## ZnGeN2 in R-3m, No. 166
vdW-DF2 results
average volume per atom: 11 Å3/atom
experiment: ZnGeN2 (Pna21): volume = 11.40 Å³/atom (diffraction)

## beta-SnSe in Cmcm, No. 63
DFT (LDA) results
average volume per atom: 25 Å3/atom
experiment: SnSe (Fm-3m): volume = 27.27 Å³/atom (diffraction)